Calculated properties

When tetragonal Pr$_{5}$B$_{2}$C$_{5}$ (100) in P4/ncc (outermost layer Pr, subsurface C and B) is calculated with r2SCAN, the isotropic surface stress f (tensile positive) is 1.0 N/m.
We ran r2SCAN+rVV10 on a dilute Cu dopant in cubic Eu$_{3}$InO in Pm$\bar{3}$m (remark: it replaces In; with a chemical potential of -1.59 eV for the replaced atom) and found that its enthalpy of solution from the pure element is 0.15 eV.
We ran r2SCAN on a (010)-oriented surface of bismite (bismuth oxide) (outermost layer O, subsurface Bi) and found that its surface relaxation Δz of the outer O atoms (relative to the slab center, outward positive) is -0.06 Å.
When triclinic Cu$_{3}$Nb$_{2}$O$_{8}$ in P$\bar{1}$ is calculated with r2SCAN, the calculated band gap is 1.08 eV. In the lab, Cu3Nb2O8 (P-1) shows a band gap of 2.5 eV (film, 145 nm, 295 K, UV-vis absorption edge).
We ran r2SCAN on a (111)-oriented surface of tetragonal iron trigallide (FeGa$_{3}$) in P4$_{2}$/mnm (outermost layer 2 Ga, subsurface Fe and, on the other side, outermost layer Ga, subsurface 2 Ga) and found that its surface energy γ̄ (mean of top and bottom surfaces) is 1.39 J/m^2 and its tensile surface stress averaged over both faces and all in-plane directions is 1.7 N/m.
When F on S's site in Hf2TiS6 in C2/m (site 4i at 0.37 0 0.98, in the growth that favours it most) is calculated with r2SCAN+rVV10 with HSE06 band edges (remark: further charges may be stable), the charge-state +1 formation energy (E$_{F}$ at the VB maximum) is -0.18 eV and the charge-state 0 formation energy (E$_{F}$ at the VB maximum) is 0.77 eV.
We ran r2SCAN with HSE06 band edges on a gallium interstitial in corundum-type gallium oxide (in the growth regime where the defect forms most readily) (remark: further charges may be stable) and found that its charge-state +3 formation energy (E$_{F}$ at the VB maximum) is -6.45 eV.
We ran r2SCAN+rVV10 with HSE06 band edges on iron on the hafnium site in rhombohedral hafnium disulfide (HfS$_{2}$) in R$\bar{3}$m and found that its zero-phonon energy for hole capture at a centre of charge -2 is 1.49 eV, its lattice relaxation energy for hole capture by the -2 charge state is 0.18 eV, its emission peak energy for radiative hole capture in charge state -2 is 1.31 eV and its FWHM at room temperature of the luminescence from hole capture by a centre of charge -2 is 0.23 eV.
When a randomly substituted solid solution of Cu$_{2}$Cd$_{0.25}$Co$_{0.75}$SnS$_{4}$ in I$\bar{4}$2m is calculated with r2SCAN, the average first-neighbour Cd–S interatomic distance is 2.52 Å and the average first-neighbour Co–S interatomic distance is 2.29 Å.
We ran r2SCAN on the (001) surface of Ca3Ga4Ge2 in C2/m (ending in Ga over Ca) and found that its surface energy per unit area is 0.74 J/m^2.
When LiH2PO2 in C2/m is calculated with HSE06, the calculated monolayer band gap is 6.68 eV.
We ran r2SCAN with HSE06 band edges on magnesium on the copper site in triclinic Cu$_{2}$WO$_{4}$ in P$\bar{1}$ (on the 2i (0.22, 0.7, 0.4) site) (remark: further charges may be stable) and found that its FWHM at room temperature of the luminescence from hole capture by a centre of charge 0 is 0.38 eV.
We ran HSE06 on the sulfur vacancy in orthorhombic Cd$_{2}$ZnS$_{3}$ in Imm2 (Wyckoff site 2b, x = 0, y = 0.5, z = 0.72) (remark: further charges may be stable) and found that its (+2/0) transition level above the valence band is 1.56 eV and its (+2/0) transition level below the conduction band is 0.81 eV.
When tetragonal Sr$_{3}$In$_{2}$O$_{6}$ (001) in I4/mmm (outermost layer O, subsurface Sr) is calculated with r2SCAN, the calculated surface bandgap E$_{g}$ is 1.45 eV.
When Pd migration by the interstitial mechanism in Al2O3 (corundum, charge +2, unpaired electrons: 2) is calculated with r2SCAN (remark: If the spin changes on the way, to 0 unpaired electrons, the barrier in r2SCAN could be as low as 2.42 eV; If the spin changes on the way, to 0 unpaired electrons, the barrier in HSE06 could be as low as 2.41 eV; this method missed its lab check), the migration energy barrier for 3D percolation is 2.98 eV.
When nickel on the indium site in orthorhombic strontium indium sulfide (SrIn$_{2}$S$_{4}$) in Fddd (Wyckoff position 32h (0.09, 0, 0.95), at the chemical potential limit most favourable to the defect) is calculated with r2SCAN+rVV10 with HSE06 band edges (remark: further charges may be stable), the E$_{form}$ (E$_{F}$ at midgap) is 1.10 eV.
We ran r2SCAN with HSE06 band edges on lanthanum on the strontium site in orthorhombic Sr$_{2}$Sn in Pnma (4c site at fractional coordinates (0.15, 0.25, 0.57), growth optimized for forming this defect) and found that its E$_{form}$ (E$_{F}$ at midgap) is -0.08 eV.
When monoclinic Ag$_{2}$Ga$_{2}$Se$_{3}$S (20$\bar{1}$) in C2 (outermost layer Se, subsurface Ga and, on the other side, outermost layer Ag, subsurface S) is calculated with r2SCAN, the surface energy γ̄ (mean of top and bottom surfaces) is 0.39 J/m^2 and the tensile surface stress averaged over both faces and all in-plane directions is -0.1 N/m.
When Be vacancy in BeCdSi2P4 in I-4 is calculated with r2SCAN with HSE06 band edges (remark: further charges may be stable), the (+2/+1) double donor level above the valence band is 0.48 eV, the (+2/+1) double donor level below the conduction band is 1.58 eV, the (+1/-1) transition level above the valence band is 0.57 eV, the (+1/-1) transition level below the conduction band is 1.49 eV, the (-1/-2) double acceptor level above the valence band is 0.60 eV and the (-1/-2) double acceptor level below the conduction band is 1.46 eV.
We ran r2SCAN+rVV10 on a neutral Te vacancy in MoTe2 in P21/m (site 2e at 0.56 0.25 0.4, Te-rich) and found that its defect formation energy (no ionic relaxation) is 2.31 eV and its net magnetic moment change Δμ is 0.0 μB.
When monoclinic BaGe(AsO$_{4}$)$_{2}$ (11$\bar{2}$) in C2/m (outermost layer O, subsurface O, O, O and BaGeAs$_{2}$) is calculated with r2SCAN, the position of filled surface states above the valence band edge is 0.41 eV and the isotropic surface stress f (tensile positive) is 1.1 N/m.
When orthorhombic HoWB$_{4}$ (010) in Pbam (outermost layer B, subsurface B and Ho) is calculated with r2SCAN (remark: 4f levels left out), the isotropic surface stress f (tensile positive) is 0.0 N/m.
When the neutral tellurium vacancy in chalcopyrite copper indium telluride (Te-rich) is calculated with r2SCAN+rVV10, the defect formation energy (no ionic relaxation) is 3.50 eV and the net magnetic moment change Δμ is 0.0 μB.
When a silicon interstitial in triclinic CaSi$_{2}$O$_{5}$ in P$\bar{1}$ is calculated with HSE06 (remark: further charges may be stable), the (0/-1) acceptor level above the valence band is 5.35 eV, the (0/-1) acceptor level below the conduction band is 1.59 eV, the (-1/-2) double acceptor level above the valence band is 5.81 eV and the (-1/-2) double acceptor level below the conduction band is 1.13 eV.
We ran r2SCAN with HSE06 band edges on Er on Ba's site in Ba2ZnF6 in I4/mmm (in the growth that favours it most) and found that its E$_{form}$ (E$_{F}$ at midgap) is -0.31 eV.
When silicon on the gallium site paired with copper on the gallium site in cubic gallium arsenide is calculated with HSE06, the binding energy (isolated defects minus complex) for Cu$_{Ga}$[-1] + Si$_{Ga}$[+1] ⇌ (Cu$_{Ga}$-Si$_{Ga}$)[0] is 0.39 eV and the binding energy (isolated defects minus complex) for Cu$_{Ga}$[-2] + Si$_{Ga}$[+1] ⇌ (Cu$_{Ga}$-Si$_{Ga}$)[-1] is 0.61 eV.
We ran r2SCAN with HSE06 band edges on Zr on Sc's site in SrCuScSe3 in P21/m and found that its (+1/0) donor level above the valence band is 1.10 eV and its (+1/0) donor level below the conduction band is 0.20 eV.
When tetragonal Al$_{2}$SbAs (101) in I$\bar{4}$2d (outermost layer half a layer of Al, subsurface Sb, from the bulk band edges) is calculated with HSE06, the electron affinity χ is 3.37 eV.
We ran r2SCAN+U+rVV10 on a (001)-oriented surface of rokühnite (FeCl$_{2}$·2H$_{2}$O) (outermost layer Cl, subsurface 2 H) and found that its surface relaxation Δz of the outer Cl atoms (relative to the slab center, outward positive) is -0.04 Å.
When monoclinic RbNaTiO$_{3}$ (010) in C2/c (outermost layer Rb, subsurface O, from the bulk band edges) is calculated with HSE06, the IP is 5.04 eV.
We ran HSE06 on tetragonal Cd$_{2}$OS (001) in I$\bar{4}$2d (outermost layer half a layer of Cd, subsurface OS, from the bulk band edges) and found that its electron affinity χ is 4.74 eV.
When monoclinic PdBrCl in P2$_{1}$/c is calculated with r2SCAN+rVV10, the Pd–Cl nearest-neighbor distance is 2.34 Å and the Pd–Br nearest-neighbor distance is 2.44 Å.